{"formula": "triclinic Y2Zr3O9", "sg": "No. 1", "xc": "r²SCAN", "ε(0)": 26}
{"formula": "tetragonal SmCu2Ge2", "sg": "No. 139", "xc": "PBEsol", "PBEsol orientation-averaged coefficient of linear thermal expansion α at 300 K in the full quasiharmonic approximation [ppm/K]": 14.6, "magnitude ratio of negative to positive mode contributions to the CTE at 300 K (PBEsol) [%]": 0.0}
{"formula": "orthorhombic Ba2PtIrN2", "sg": "No. 47", "xc": "phonons alone in r2SCAN, at 300 K", "electron λ_mfp (300 K, r2SCAN) [nm]": 33.7}
{"formula": "rhombohedral MgInBr3", "sg": "No. 148", "xc": "HSE06", "theoretical electronic band gap [eV]": 3.4}
{"formula": "orthorhombic AuGa", "sg": "No. 62", "xc": "PBEsol, quasi-harmonic to first order", "direction-averaged linear CTE at 300 K from PBEsol [ppm/K]": 17.3, "DFT-PBEsol average linear TEC in the range 300–1000 K [ppm/K]": 17.7, "average Grüneisen parameter at 300 K (PBEsol)": 2.33}
{"formula": "monoclinic LiIn2Se3I", "sg": "No. 8", "xc": "r2SCAN+rVV10", "ΔH_f [eV per atom]": -0.9}
{"formula": "monoclinic Ba2MgCl6", "sg": "No. 12", "xc": "r2SCAN+rVV10", "magnetization M [μB/atom]": 0.0}
{"formula": "CuScS2", "sg": "P3m1", "xc": "HSE06", "theoretical minimum direct energy gap [eV]": 2.67, "measured": "smallest direct gap 2.3 eV (optical absorption)"}
{"formula": "orthorhombic Ge2ClF3", "sg": "No. 20", "xc": "r2SCAN+rVV10", "theoretical electronic band gap [eV]": 3.8}
{"formula": "chalcopyrite ZnSnAs2", "sg": "I-42d", "xc": "r2SCAN+rVV10", "ΔH_f [eV per atom]": -0.2, "measured": "formation enthalpy -58.6 kJ/mol"}
{"formula": "WAl4", "sg": "Cm", "xc": "r²SCAN", "square root of the Fermi-surface average of v_F² [10⁵ m/s]": 3.03}
{"formula": "guanajuatite (Bi2Se3)", "xc": "r2SCAN+D4", "magnetization M [μB/atom]": 0.0}
{"formula": "orthorhombic Rb2ZrS3", "sg": "No. 63", "xc": "r2SCAN+rVV10", "magnetization M [μB/atom]": 0.0}
{"formula": "orthorhombic Na3AsS4", "sg": "No. 36", "xc": "r2SCAN, of the electrons alone, at long wavelengths", "refractive index": 1.831, "optical birefringence": 0.056}
{"formula": "rhombohedral NaPb", "sg": "No. 166", "xc": "HSE06 with spin-orbit coupling", "HSE06+SOC band gap [eV]": 0.00, "topological bandgap E_g,topo (HSE06) [eV]": 0.00}
{"formula": "cubic CrSeI", "sg": "No. 216", "xc": "r²SCAN", "hole effective mass in the heaviest direction [m_e]": 3.61, "vertical energy spacing from the valence band edge to the next band below [eV]": 0.00, "smallest splitting between the lowest and next conduction bands near the conduction band minimum [eV]": 0.31, "minimum energy spacing between the highest and second-highest valence bands near the band edge [eV]": 0.00}
{"formula": "triclinic Li6Zr4S11", "sg": "No. 2", "xc": "r2SCAN, of the electrons alone, at long wavelengths", "refractive index": 2.724, "optical birefringence": 0.352}
{"formula": "monoclinic KLaSiS4", "sg": "No. 4", "xc": "r²SCAN", "density [g/cm3]": 3.02, "decomposition energy (negative if stable) [meV atom⁻¹]": -49, "cohesive energy of the solid [eV per atom]": 4.74, "measured": "KLaSiS4 (monoclinic): density 3.127 g/cm³ (single crystal, from X-ray cell)"}
{"formula": "orthorhombic BaIn4P", "sg": "No. 63", "xc": "r²SCAN", "magnetization M [μB/atom]": 0.0}
{"formula": "AcBiTe4", "sg": "P4/nmm", "xc": "r2SCAN+rVV10, from the optical spectrum", "Drude plasma frequency [eV]": 6.33}
{"formula": "trigonal HfSeS", "sg": "No. 156", "case": "temperature: 300", "xc": "Boltzmann equation in PET-OMAD (on a structure that the potential relaxed and DFT didn't)", "phonon mean free path at which the normalized cumulative κ_L reaches 0.5 (BTE with an MLFF, T = 300 K) [nm]": 50.1}
{"formula": "orthorhombic LiNO3·H2O", "sg": "No. 44", "xc": "vdW-DF3-opt2", "ΔH_f [eV per atom]": -1.1}
{"formula": "cubic La3Au3Sb4", "sg": "No. 220", "xc": "r2SCAN+rVV10", "density [g/cm3]": 9.47, "decomposition energy (negative if stable) [meV atom⁻¹]": -71, "cohesive energy of the solid [eV per atom]": 4.62}
{"formula": "cubic MgPt2In", "sg": "No. 225", "case": "wavelength: 633, thickness: 10", "xc": "PBEsol, for the best-conducting or the mean polarisation", "remark": "above a zero of ε1 at 4.06 eV that is too damped to count", "lowest plasmon energy (best-conducting or mean polarization) [eV]": 14.29}
{"formula": "LiGe2N3", "sg": "Cmc21", "xc": "DD-r2SCANH with spin-orbit coupling", "theoretical electronic band gap [eV]": 5.1, "measured": "band gap 3.9 eV (powder, diffuse reflectance)"}
{"formula": "orthorhombic NaTi2N3", "sg": "No. 63", "xc": "r²SCAN", "density [g/cm3]": 3.65, "cohesive energy of the solid [eV per atom]": 5.56}
{"formula": "triclinic BaUO2Br6", "sg": "No. 1", "xc": "HSE06", "theoretical minimum direct energy gap [eV]": 2.84}
{"formula": "RhGaGe", "sg": "F-43m", "xc": "isotropic Eliashberg theory in PBEsol", "T_c (isotropic Migdal–Eliashberg) [K]": 10.2}
{"formula": "orthorhombic PdPtSi2", "sg": "No. 31", "xc": "r²SCAN", "magnetization M [μB/atom]": 0.0}
{"formula": "cubic ThTe", "sg": "No. 225", "xc": "r²SCAN", "volume [Å^3/atom]": 32, "measured": "ThTe (Pm-3m): volume 28.02 Å³/atom (diffraction)"}
{"formula": "cubic Y2C", "sg": "No. 227", "xc": "r2SCAN+rVV10, for the best-conducting or the mean polarisation", "lowest plasmon energy (best-conducting or mean polarization) [eV]": 12.67}
{"formula": "Mg2TaN3", "sg": "Cmc21", "xc": "r²SCAN", "density [g/cm3]": 5.70, "decomposition energy (negative if stable) [meV atom⁻¹]": 51, "cohesive energy of the solid [eV per atom]": 5.56}